1. Ni: revTPSS lattice constant a 3.458 Å [experiment: a = 3.524 Å (face-centered cubic, 300 K)]
2. SrBi2Nb2O9 in Cmc21: HSE lattice constant a 25.080 Å, lattice constant b 5.565 Å, lattice constant c 5.605 Å [experiment: a = 25, b = 5.506, c = 5.506 Å (diffraction, on the paper's own axes)]